tetragonal Ba2CuTeO6 in I4/mmm by r²SCAN → volume 13.6 Å³/atom; vs expt.: Ba2CuTeO6 (I4/m): volume = 13.50 Å³/atom (diffraction)